{"compound": "InBi (indium bismuthide)", "space_group": "#129", "system": "+1.2% uniaxial strain along [001]", "method": "PBEsol", "calculated energy band gap [eV]": 0.0}
{"compound": "AlB3N3As", "space_group": "P3m1", "system": "at 1 GPa", "method": "LDA", "calculated energy band gap [eV]": 0.0}
{"compound": "Ge2MoCrTe6", "system": "two-dimensional structure, +2% uniaxial strain in its plane, at right angles to a shortest lattice vector", "method": "rVV10", "calculated energy band gap [eV]": 0.2}
{"compound": "ThSb2 (thorium diantimonide)", "space_group": "#129", "method": "PBEsol", "calculated energy band gap [eV]": 0.0}
{"compound": "cotunnite-type calcium hydride", "method": "PBE", "calculated energy band gap [eV]": 3.0}
{"compound": "wurtzite gallium(III) phosphide", "method": "PBE0", "calculated energy band gap [eV]": 2.9, "measured": "GaP (P63mc): band gap 2.19 eV (nanostructure, film, 10 K, photoluminescence excitation)"}
{"compound": "In3GaTe2Se2", "space_group": "#156", "system": "-3% uniaxial strain along [1-100]", "method": "r²SCAN+rVV10", "calculated energy band gap [eV]": 0.9}
{"compound": "Ta3SbO10", "space_group": "#25", "method": "HSE06@PBE", "calculated energy band gap [eV]": 2.5}
{"compound": "SbS2", "space_group": "#15", "method": "PBEsol", "calculated energy band gap [eV]": 0.3}
{"compound": "sillimanite (Al2SiO5)", "system": "+1% uniaxial strain along [001]", "method": "PBE+D3", "calculated energy band gap [eV]": 5.0, "measured": "unstrained Al2SiO5 (Pnma): band gap 9.1 eV (single crystal, XPS valence edge plus core-level electron energy loss onset)"}
{"compound": "HfTiGe2Si2", "space_group": "C2", "method": "WC", "calculated energy band gap [eV]": 0.0}
{"compound": "Ga5AlN6", "space_group": "#8", "system": "-1.2% biaxial strain in the (001) plane", "method": "HSE06@PBE", "calculated energy band gap [eV]": 3.7}
{"compound": "Mg2Cd2HgSe5", "space_group": "#156", "system": "+3% biaxial strain in the (11-20) plane", "method": "PBE", "remark": "doubtful: the gap is so narrow that the bands may be crossed or inverted", "calculated energy band gap [eV]": 0.1}
{"compound": "ScCuS2", "space_group": "P3m1", "system": "at 3 GPa", "method": "r²SCANh", "calculated energy band gap [eV]": 1.7, "measured": "ScCuS2 (P3m1) at ambient pressure: band gap 2.05 eV (powder, diffuse reflection spectroscopy)"}
{"compound": "B1 niobium monocarbide", "system": "+2.4% biaxial strain in the (001) plane", "method": "PBEsol", "calculated energy band gap [eV]": 0.0, "measured": "unstrained NbC (NaCl type, Fm-3m): band gap 0 eV (a metal, no gap)"}
{"compound": "MnS2 (manganese disulfide)", "space_group": "#227", "system": "spins alternating (001) planes", "method": "PBEsol", "calculated energy band gap [eV]": 0.0, "measured": "MnS2 (Pa-3): band gap 2.0 eV (approximate value quoted from Zhou et al.)"}
{"compound": "PbHgSeTe", "space_group": "P4/mmm", "system": "at 2 GPa", "method": "SCAN", "calculated energy band gap [eV]": 0.0}
{"compound": "LaAg2", "space_group": "Imma", "system": "+1% biaxial strain in the (010) plane", "method": "r2SCAN", "calculated energy band gap [eV]": 0.0}
{"compound": "HfTiVN3", "space_group": "P-3m1", "system": "P-3m1 order with 33% unlike pairs", "method": "PBE", "calculated energy band gap [eV]": 0.0}
{"compound": "L12 PdFe3", "space_group": "Pm-3m", "method": "LDA", "calculated energy band gap [eV]": 0.0}
{"compound": "SnS2 (tin(IV) sulfide)", "space_group": "#227", "system": "+0.75% biaxial strain in the (001) plane", "method": "HSE06@PBE", "calculated energy band gap [eV]": 2.0, "measured": "SnS2 (P-3m1): band gap 2.1 eV (n-type)"}
{"compound": "WMoS2Se2", "system": "two-dimensional structure", "method": "HSE06@PBE", "calculated energy band gap [eV]": 2.1}
{"compound": "chalcopyrite AgAlSe2", "space_group": "I-42d", "system": "+1.5% biaxial strain in the (110) plane", "method": "PBE", "calculated energy band gap [eV]": 1.1, "measured": "unstrained AgAlSe2 (I-42d): band gap 2.55 eV"}
{"compound": "NbSiC2", "space_group": "P3m1", "system": "+2.4% biaxial strain in the (11-20) plane", "method": "r2SCAN", "calculated energy band gap [eV]": 0.0}